Experiment gives Ga2AlN3 (alloy, P63mc) a band gap of 4.09 eV (film, photoluminescence peak). Within vdW-DF-cx, Ga2AlN3 (gallium aluminum nitride) in Cc ((001) plane strained biaxially by -3%, remaining dimensions unchanged) is found to have a calculated electronic band gap of 2.72 eV.

Within GW (G0W0@PBE), ScInN2 (scandium indium nitride) in R-3m is found to have a calculated electronic band gap of 2.95 eV.

Within DFT (PBEsol), CsAgF3 (cesium silver fluoride) in I4/mcm (+0.8% (001) biaxial strain) is found to have a calculated electronic band gap of 0.00 eV.

Within PBE0@PBE, SnSi7Ge8 in P-4m2 (at 2 GPa) is found to have a calculated electronic band gap of 1.37 eV.